Calculations on LiCuAgTeS3I in P1 with DFT (PBE) yield a cell volume per atom of 24.8 A^3/atom. Calculations on a thin (100)-oriented layer of TiZr (thickness ≈ 8 Å, indexed as {11-20} in the underlying hexagonal cell, Ga substituted for the outermost Ti) with RPBE yield a computed E_gap of 0.00 eV. With SevenNet-0 (machine-learned potential), we obtain for a sheet of Nb2PdS6 an E_form of -0.78 eV per atom. With DFT (PBEsol), we obtain for HfGeSi4N8 in P1 (remark: doubtful) a direction-averaged hole mass mh (harmonic mean) of 1.458 m_0. Calculations on MnP-type platinum silicide (010) (3.6 Å slab) with DFT (PBEsol) yield a γ_surf of 1.39 J m-2. Calculations on Zr_Hf in beta-hafnium nitride iodide (1 of 8 replaced) with PBE+D3(BJ) yield a computed largest spacing between adjacent energy levels near the Fermi level of 0.903 eV and a computed HOMO-LUMO energy gap ΔEHL of 0.903 eV. Calculations on V_Si^0 in Si2CO6 in C2 (36-atom host supercell, chemical potentials taken from the elemental phases) with DFT (PBEsol) yield a defect formation energy of 14.77 eV. Calculations on W3Ag in P2/m with DFT (PBE) yield an electronic DOS in a window of about ±0.4 eV centered on the Fermi energy of 0.639 states/eV per atom. With DFT (PBEsol), we obtain for Sn3PbSe4 in Pm-3m a mixing enthalpy with respect to Fm-3m PbSe and Fm-3m SnSe of 5.861 meV/atom. Calculations on V_Si^0 in Ge3Si in R-3m (periodic cell with 72 atoms) with DFT (LDA) yield a computed HOMO-LUMO energy gap ΔEHL of 0.000 eV. With revTPSS, we obtain for Ba2Mn2OSe2F2 (100) in I4/mmm (4.2 Å slab) a CBM depth below vacuum of 3.30 eV. With hybrid DFT (HSE06), we obtain for a free-standing 2D crystal of ZrNCl (zirconium nitride chloride) in R-3m (1 monolayer) a computed E_gap of 2.90 eV. Measurements on bulk ZrNCl (R-3m) find a band gap of 3.0 eV. Calculations on Ag_Sc in fcc scandium (1 of 27 replaced) with optB88-vdW (remark: doubtful: it includes the strain energy of another functional's geometry) yield a substitutional energy of -0.20 eV. With DFT (LDA), we obtain for I_Te (site 1 of 3) in Nb2W2Se5Te3 in P3m1 (1 of 9 replaced) (remark: doubtful: the average over energy may be far from the value at the Fermi level itself, and can even change the other way) an electronic DOS in a window of about ±0.4 eV centered on the Fermi energy of 0.461 states/eV per atom. Calculations on Ti2SiGe (100) in C2/m (11.1 Å slab) with WC yield a WF of 3.71 eV. With DFT (r2SCAN), we obtain for the (010) facet of NiSb2 (nickel diantimonide) in Pnnm (15.9 Å slab) a WF of 4.58 eV. With DFT (PBEsol), we obtain for Sc3In2N5 in C2/m an E_form of -1.17 eV per atom. With DFT (LDA), we obtain for Zn_Ga in GaAlAsBi in R3m (1 of 7 replaced) an electronic DOS in a window of about ±0.4 eV centered on the Fermi energy of 0.111 states/eV per atom. Calculations on chalcopyrite copper gallium selenide (110) in I-42d (4.0 Å slab) with DFT (LDA) yield a computed E_gap of 1.74 eV. When bulk CuGaSe2 (chalcopyrite, I-42d) is measured, the band gap is 1.63 eV (298 K). With DFT (PBE), we obtain for V_W^0 in NbW in Cmmm (supercell size: 32 atoms, chemical potential limit: W-rich) a defect formation energy of 4.04 eV. With DFT (r2SCAN), we obtain for Zn_Al in fluorite-type Al2Cu in Fm-3m (1 of 16 replaced) an electronic DOS in a window of about ±0.4 eV centered on the Fermi energy of 0.264 states/eV per atom. With DFT (r2SCAN), we obtain for Co4Cu (001) in Immm (6.1 Å slab) an electronic DOS in a window of about ±0.2 eV centered on the Fermi energy of 0.826 states/eV per atom, a spin polarization near EF of -67.44 % and a largest single-site spin moment (m_max) of 1.930 Bohr magnetons. With DFT (PBEsol), we obtain for the (110) surface of PtInGa in F-43m (10.9 Å film) an electronic DOS in a window of about ±0.2 eV centered on the Fermi energy of 0.457 states/eV per atom. Calculations on a sheet of monoclinic InSe in C2/m (3 layers) with HSE06@PBE yield a valence band maximum below the vacuum level of 5.84 eV. With DFT (PBEsol), we obtain for a sheet of GeSb2STe3 (remark: doubtful) a valence band maximum below the vacuum level of 4.92 eV. With MACE-MPA-0 (machine-learned potential), we obtain for CdHgSSe in P3m1 an E_form of -0.41 eV per atom. Calculations on the (010) facet of HfO2 (hafnia) in Pca2_1 (15.2 Å slab) with DFT (LDA) yield a CBM depth below vacuum of 3.96 eV. In the lab, HfO2 (phase not stated) shows an electron affinity of 2.7 eV. With DFT (PBEsol), we obtain for TiPdSi2 (100) in Pmn2_1 (3.9 Å slab) a γ_surf of 1.47 J m-2. Calculations on Sn3SiGe4 in R3 with DFT (LDA) (remark: doubtful: it includes the strain energy of another functional's geometry) yield an E_form of 0.16 eV per atom. Calculations on CoNi3Pd4 in R-3m with EAM (force field) yield a second-order elastic constant C44 of 47.54 GPa, a largest normal-mode wavenumber at the simulation cell's Brillouin-zone center of 261.4 cm-1, a mixing enthalpy with respect to R-3m CoPd and R-3m NiPd of 0.408 meV/atom, a Poisson's ratio (Voigt–Reuss–Hill average) of 0.355, a longitudinal sound velocity vl (polycrystalline) of 4.753 km s⁻¹ and a polycrystalline shear wave velocity of 2.254 km s⁻¹. Calculations on a sheet of CdCl2-type NiCl2 in R-3m (3 layers) with rev-vdW-DF2 yield an average nearest-neighbor distance ⟨dNN⟩ of 2.384 Å, a thickness d from the bottommost to the topmost atom of 14.05 Å and an average interlayer spacing of 5.712 Å. With PET-MAD-S 1.6 (machine-learned potential), we obtain for NaZnSb (sodium zinc antimonide) in P4/nmm a cell volume per atom of 24.1 A^3/atom. As measured, it has a volume of 24.61 Å³/atom (diffraction).